Computed values

Q: What does PBEsol give for the SrCl4 (100) surface (P-1) (20.3 Å thick layer)?
A: The electron affinity χ is 4.75 eV.

Q: What does r2SCAN give for a neutral missing Cu atom in CaAuCu4 (F-43m) (vs. pure elements, 24 atoms/cell)?
A: The ΔE_f is 0.68 eV.

Task: estimate the HSE06 result for TlPb5Sn2S4Se4 (P1) (near configuration) (remark: doubtful: it includes the strain energy of another functional's geometry).
Answer: energy change ΔE on forming the pair from isolated defects -0.353 eV

Q: What does r2SCAN give for A15 Nb3Te?
A: The length of lattice vector a is 5.266 Å, the crystal density is 9.240 g/cc, the average nearest-neighbor distance is 2.711 Å and the average distance from Te to its 12 nearest neighbors is 2.944 Å.
In experiments on it, a = 5.261 Å.

Q: What does r2SCAN-L give for Zr incorporated on the La sublattice in CaLaPd5P2 (P4/mmm) (substitution level 1/4)?
A: The electronic density of states near the Fermi level (within about 0.4 eV) is 0.298 states/eV per atom.

Task: estimate the PBEsol result for Hf2Zr4PtAu3Ni2Al6 (Cm).
Answer: computed bandgap energy 0.00 eV

Q: What does HSE06 give for CoNiSn4 (R-3m)?
A: The electronic density of states near the Fermi level (within about 0.2 eV) is 0.253 states/eV per atom.

Q: What does r2SCAN give for a (10-11) slab of ZrGe2O6 (thickness t ≈ 12 Å (ordered-cell indices), Se substitution at the outermost O sites)?
A: The IP is 6.39 eV.

Task: estimate the HSE06 result for S incorporated on the Sb sublattice (site 6 of 7) in In2Al6AsSb7 (P3m1) (substitution level 1/28).
Answer: computed HOMO-LUMO gap 0.000 eV

Q: What does PBEsol give for Ge4SeTe3 (P2/c)?
A: The formation energy is -0.13 eV per atom.

Q: What does PBEsol give for CaPtZn3 (Cmcm)?
A: The electronic density of states near the Fermi level (within about 0.2 eV) is 0.363 states/eV per atom, the G_VRH is 18.06 GPa, the Young's modulus E in the Hill approximation is 50.37 GPa, the Poisson's ratio (Hill) is 0.395, the aggregate compressional wave velocity V_P is 3.631 km s⁻¹ and the shear sound speed (polycrystalline) is 1.516 km s⁻¹.

Q: What does r2SCAN give for the (110) surface of WRh (P4/mmm) (7.7 Å film)?
A: The vacuum work function is 4.66 eV.